First-principles data

CoAu in R-3m, on the lattice of AgAu by DFT (PBEsol) → density of states N(E) averaged over approximately E$_F$ ± 0.2 eV 1.391 states/eV per atom, Fermi velocity averaged over the Fermi surface 2.863 10⁵ m/s, spin polarisation in the vicinity of the Fermi level -77.79 %, maximum local spin moment 1.960 μ_B
ordered SrZr$_{0.5}$Ti$_{0.5}$O$_3$ in Amm2, no. 38 by hybrid DFT (HSE06) → calculated minimum direct energy gap 3.972 eV
PbBr2 in Cmce, +3% biaxial strain in the (001) plane by PBE0@PBE → calculated E$_{gap}$ 3.96 eV [experimental value: unstrained PbBr2 (Pnma): band gap 4.1 eV (8 K, two-photon excitation spectroscopy)]
ordered Sn$_{0.3125}$Ge$_{0.6875}$ in Pmm2, no. 25, biaxial ε$_∥$ = +1.5%, (010) plane by DFT (PBEsol) → d$_{max}$ from Sn to its first coordination shell 2.673 Å, strain perpendicular to the (010) plane -0.909 %
Mo$_{2}$WHfN$_{4}$ in P3m1, #156, P = 10 GPa by optB88-vdW → calculated E$_{gap}$ 0.00 eV
FeNiB$_2$ in Pmc2$_1$, no. 26, under uniaxial strain of +0.8% in the [010] direction by PET-OMat-S (machine-learned potential) → cell volume per atom 7.9 Å³ per atom
CoNi3Si8 in Cmmm, +1% biaxial strain in the (001) plane by MS2 → density of states N(E) averaged over approximately E$_F$ ± 0.4 eV 0.184 states/eV per atom, energy difference ΔE with respect to the unstrained lattice 2.379 meV atom⁻¹, ⟨σ$_∥$⟩ (tension positive) 2.908 GPa
Mo2S3Se in P21/m, +1.5% uniaxial strain along [010], other dimensions held by GFN1-xTB (tight binding) (remark: doubtful: it relaxed to a cell whose proportions differ from the given one's by over 8%) → hole effective mass (harmonic mean over directions) 1.078 m0, energy difference ΔE with respect to the unstrained lattice 1.754 meV atom⁻¹, axial stress under uniaxial loading (tensile positive) 2.000 GPa
L12 Ni3Ge in Pm-3m by DFT (PBEsol) → cell volume per atom 11.0 Å³ per atom
Ga$_2$CS in R3m, no. 160, under uniaxial strain of -2% in the [0001] direction by DFT (PBE) → length of lattice vector a 3.520 Å, unit-cell edge length c 18.27 Å, density 4.662 g/cm3, average distance from each atom to its closest neighbor 2.079 Å, minimum first-shell coordination distance d$_{min}$ of Ga 1.953 Å, d$_{max}$ from Ga to its first coordination shell 2.062 Å
monoclinic Cr$_3$Se$_4$, under uniaxial strain of +2% in the [010] direction by DFT (PBE) → d$_{max}$ from Se to its first coordination shell 2.670 Å, ⟨ε$_⊥$⟩ -0.568 %
Hf$_3$S$_4$Se$_2$, nanosheet by DFT (PBE) (remark: doubtful) → average electron effective mass 0.41 m0
TaNbO5 in Cm, -2.25% biaxial strain in the (001) plane, other dimensions held by DFT (PBE) → hole effective mass (harmonic mean over directions) 1.281 m0, energy difference ΔE with respect to the unstrained lattice 17.12 meV atom⁻¹, ⟨σ$_∥$⟩ (tension positive) -6.628 GPa
orthorhombic sodium fluoborate by DFT (r2SCAN) → cell volume per atom 11.6 Å³ per atom [experimental value: volume 12.11 Å³/atom (diffraction)]
NiAgCu$_4$Al$_2$ in R3m, no. 160, under uniaxial strain of -0.8% in the [11$\bar{2}$0] direction by DFT (PBE) → density of states N(E) averaged over approximately E$_F$ ± 0.2 eV 0.316 states/eV per atom, energy difference ΔE with respect to the unstrained lattice 0.172 meV atom⁻¹, axial stress under uniaxial loading (tensile positive) -0.181 GPa
ordered PtGe$_{0.25}$Si$_{0.75}$ in Pm, no. 6, under uniaxial strain of -1.2% in the [100] direction by DFT (PBEsol) → density of states N(E) averaged over approximately E$_F$ ± 0.2 eV 0.229 states/eV per atom, energy difference ΔE with respect to the unstrained lattice 1.275 meV atom⁻¹, axial stress under uniaxial loading (tensile positive) -2.207 GPa